crystal, space group, case, theory, remark, result, experimental value
Na2MgSi5O12 clinopyroxene, -, p-type conduction, r2SCAN+SOC, "The holes are so heavy that they may hop rather than move in bands, which the calculation assumes", maximum power factor per unit relaxation time (PF/τ) at 300 K 5.9 ×10¹⁰ W/(m K² s), -
CaIr4Ga6, "I-42m, #121", 193Ir Mössbauer parameters, r2SCAN, -, Ir quadrupole splitting 3.83 mm/s; principal EFG component Vzz at the Ir site 24.8 ×10²¹ V/m²; EFG asymmetry (Ir) 0.11, -
3R-AgScO2, -, "Cl dopant on an O site, Δμ from equilibrium with the host's decomposition products", r2SCAN with HSE06 band edges, further charges may be stable, ΔEf(q = +1) with the Fermi energy at the VBM 1.11 eV, -
LiCuO, "I4/mmm, #139", "interstitial Li, at the allowed chemical potentials that minimize its formation energy", r2SCAN with HSE06 band edges, further charges may be stable, defect formation energy at mid-gap 1.53 eV, -
rhombohedral InGaZnO4(11-20)/rhombohedral TlBiS2(01-12) interface, -, -, r2SCAN+rVV10 with HSE06 band edges, this method missed its lab check, barrier height for electrons going from TlBiS2 to InGaZnO4 0.80 eV, -
EuRu2P2, I4/mmm, -, r2SCAN+U, -, magnetic ordering (Curie) temperature 28 K; mean-field estimate of the ordering temperature 34 K; TCW 34 K; magnon bandwidth 3.2 meV, -
Pd14AuTe, "Amm2, #38", 197Au Mössbauer parameters, r2SCAN, -, Au quadrupole splitting 1.75 mm/s; principal EFG component Vzz at the Au site 16.3 ×10²¹ V/m²; EFG asymmetry (Au) 0.29, -
Fe2Co4Zn2C, "I4/mmm, #139", -, r2SCAN+SOC, -, mL(Fe) with spins along the c direction 0.054 Bohr magnetons; orbital moment of Fe for a-axis magnetisation 0.050 Bohr magnetons, -
Sc2Mo3O12, Pbcn, "Nb on Mo's site, site 8d at 0.14 0.4 0.38, in the growth that favours it most", r2SCAN with HSE06 band edges, -, ΔEf(q = +2) with the Fermi energy at the VBM -0.03 eV; ΔEf(q = 0) with the Fermi energy at the VBM 3.00 eV; ΔEf(q = -1) with the Fermi energy at the VBM 4.21 eV, -
ScPd6Au, P4/mmm, -, r2SCAN, -, size of the Au NMR quadrupolar coupling CQ 2.82 MHz; highest Au NQR frequency 1.41 MHz, -
BiMnO3, "C2/c, #15", -, r2SCAN0, -, theoretical minimum direct band gap 3.13 eV, "band gap 0.9 eV (monoclinic distorted perovskite, powder, soft X-ray emission and absorption)"
tetragonal Rh2MnSb, -, -, r2SCAN, -, chroma (C*ab) 3, -